Calculated properties

When In incorporated on the Zn sublattice in Cd$_{3}$ZnS$_{4}$ (P$\bar{4}$3m, cubic) (12.5% In doping) is calculated with GGA-PBE, the calculated largest gap near E$_{F}$ is 1.520 eV and the calculated E$_{LUMO}$ − E$_{HOMO}$ is 0.000 eV. When La$_{5}$LuO$_{9}$ (Cm, monoclinic) is calculated with HSE06@PBE, the calculated largest gap near E$_{F}$ is 5.674 eV and the calculated E$_{LUMO}$ − E$_{HOMO}$ is 5.674 eV. We ran LDA on I₄MnPb (No. 166) and found that its calculated largest gap near E$_{F}$ is 1.365 eV and its calculated E$_{LUMO}$ − E$_{HOMO}$ is 1.365 eV. When Ta substituting for Hf in ZrHfO4 (P-4m2) (1 in 4) is calculated with BLYP (remark: doubtful: the moment doesn't fit the electron count, so bands are partly filled on this k-mesh), the calculated largest gap near E$_{F}$ is 3.908 eV and the calculated E$_{LUMO}$ − E$_{HOMO}$ is 0.000 eV. We ran PBE+D3(BJ) on a neutral S-on-Ge antisite in MgGeCS (Pmm2, orthorhombic) (cell size N$_{atoms}$ = 32) and found that its calculated largest gap near E$_{F}$ is 0.540 eV and its calculated E$_{LUMO}$ − E$_{HOMO}$ is 0.540 eV. When a neutral Si-on-Ti antisite (site 1 of 2) in Ti$_{5}$SiN$_{8}$ (I$\bar{4}$, tetragonal) (cell size N$_{atoms}$ = 28) is calculated with LAK, the calculated largest gap near E$_{F}$ is 1.587 eV and the calculated E$_{LUMO}$ − E$_{HOMO}$ is 1.587 eV. We ran GGA-PBE on neutral interstitial O in ZrTi$_{3}$O$_{8}$ (Cm, monoclinic) (cell size N$_{atoms}$ = 36) and found that its calculated largest gap near E$_{F}$ is 2.425 eV and its calculated E$_{LUMO}$ − E$_{HOMO}$ is 2.425 eV. We ran MS2 on Cl incorporated on the Se sublattice in 2H-WSe$_{2}$ (P6$_{3}$/mmc, hexagonal) (on 1 of 16 sublattice sites) (remark: doubtful: the cell may not be fully relaxed) and found that its calculated largest gap near E$_{F}$ is 0.788 eV. As measured, undoped WSe2 (2H, P63/mmc) has a band gap of 1.2 eV. When Sn incorporated on the Ga sublattice (site 2 of 2) in InGa$_{2}$Al$_{2}$As$_{5}$ (Imm2, orthorhombic) (on 1 of 6 sublattice sites) is calculated with revTPSS, the calculated largest gap near E$_{F}$ is 0.441 eV and the calculated E$_{LUMO}$ − E$_{HOMO}$ is 0.000 eV. When a neutral vacancy on the Cd sublattice (site 2 of 2) in Cd$_{2}$ZnTe$_{3}$ (P3m1, trigonal) (cell size N$_{atoms}$ = 24) is calculated with GGA-PBE (remark: doubtful: the moment doesn't fit the electron count, so bands are partly filled on this k-mesh), the calculated largest gap near E$_{F}$ is 0.731 eV and the calculated E$_{LUMO}$ − E$_{HOMO}$ is 0.000 eV. We ran HSE06@PBE on neutral interstitial Be in CsBe$_{2}$BO$_{3}$F$_{2}$ (R32, rhombohedral) (cell size N$_{atoms}$ = 36) (remark: doubtful) and found that its calculated largest gap near E$_{F}$ is 3.724 eV. In the lab, undoped CsBe2BO3F2 (R32) shows an optical gap of 8.23 eV (UV absorption edge). When SiC (P3m1) is calculated with HSE06, the calculated largest gap near E$_{F}$ is 2.687 eV and the calculated E$_{LUMO}$ − E$_{HOMO}$ is 2.687 eV. Measurements on SiC (21R) find a band gap of 2.85 eV (4 K, indirect, exciton energy gap (exciton binding energy not added)). We ran LAK on As substituting for Se in Cd2SeTe (R3m) (1 in 7) and found that its calculated largest gap near E$_{F}$ is 0.990 eV and its calculated E$_{LUMO}$ − E$_{HOMO}$ is 0.000 eV. We ran GGA-PBE on Bi substituting for Zn in ZnSnO3 (C2/m) (1 in 6) and found that its calculated largest gap near E$_{F}$ is 1.687 eV and its calculated E$_{LUMO}$ − E$_{HOMO}$ is 0.000 eV. As measured, ZnSnO3 (phase not stated) has a band gap of 3.5 eV (1e+20 carriers per cm³). We ran GGA-PBEsol on a neutral Bi vacancy in Bi2O2Se (I4/mmm) (25-atom cell) (remark: doubtful: the moment doesn't fit the electron count, so bands are partly filled on this k-mesh) and found that its calculated largest gap near E$_{F}$ is 1.055 eV and its calculated E$_{LUMO}$ − E$_{HOMO}$ is 0.000 eV. When ZnAlInSe4 (I-4) is calculated with HSEsol, the calculated largest gap near E$_{F}$ is 2.502 eV and the calculated E$_{LUMO}$ − E$_{HOMO}$ is 2.502 eV. We ran HSE06 on a neutral vacancy on the Sc sublattice (site 1 of 2) in ScInN$_{2}$ (P$\bar{1}$, triclinic) (cell size N$_{atoms}$ = 24) and found that its calculated largest gap near E$_{F}$ is 0.980 eV, its calculated E$_{LUMO}$ − E$_{HOMO}$ is 0.000 eV, its total spin magnetic moment of the cell is 2.999 Bohr magnetons and its largest atomic spin magnetic moment is 0.356 Bohr magnetons. When a neutral O vacancy (site 5 of 6) in Ga3AlO6 (Cm) (30-atom cell) is calculated with GGA-PBEsol, the calculated largest gap near E$_{F}$ is 2.517 eV and the calculated E$_{LUMO}$ − E$_{HOMO}$ is 2.517 eV. In experiments on Al0.5Ga1.5O3 (alloy, monoclinic beta, C2/m), the band gap is 5.15 eV (film, XPS energy loss onset). When N incorporated on the O sublattice (next to 2 Mg) in MgSn$_{4}$GeO$_{6}$ (Pmm2, orthorhombic) (on 1 of 12 sublattice sites) is calculated with rVV10, the calculated largest gap near E$_{F}$ is 0.496 eV and the calculated E$_{LUMO}$ − E$_{HOMO}$ is 0.000 eV. We ran GGA-PBEsol on neutral interstitial Te in ZnTe (P6$_{3}$mc, hexagonal) (cell size N$_{atoms}$ = 36) and found that its calculated largest gap near E$_{F}$ is 0.432 eV and its calculated E$_{LUMO}$ − E$_{HOMO}$ is 0.432 eV. In experiments on undoped ZnTe (F-43m), the band gap is 2.26 eV. When a neutral S vacancy in Ga2S2Te (I41md) (40-atom cell) is calculated with PBE+D3, the calculated largest gap near E$_{F}$ is 1.569 eV and the calculated E$_{LUMO}$ − E$_{HOMO}$ is 1.569 eV. We ran GGA-PBE on InAlP$_{2}$ (P3m1, trigonal) and found that its calculated largest gap near E$_{F}$ is 1.492 eV and its calculated E$_{LUMO}$ − E$_{HOMO}$ is 1.492 eV. When In0.5Al0.5P (zincblende random alloy, F-43m) is measured, the smallest direct gap is 2.6 eV (film, low-temperature optical absorption). We ran LDA on a neutral vacancy on the S sublattice in CdZn$_{3}$SSe$_{3}$ (R3m, rhombohedral) (cell size N$_{atoms}$ = 32) and found that its calculated largest gap near E$_{F}$ is 1.727 eV and its calculated E$_{LUMO}$ − E$_{HOMO}$ is 1.727 eV. When a neutral Si vacancy (site 5 of 5) in SnSi5C6 (P3m1) (36-atom cell) is calculated with GGA-PBE (remark: doubtful: the moment doesn't fit the electron count, so bands are partly filled on this k-mesh), the calculated largest gap near E$_{F}$ is 0.671 eV and the calculated E$_{LUMO}$ − E$_{HOMO}$ is 0.000 eV.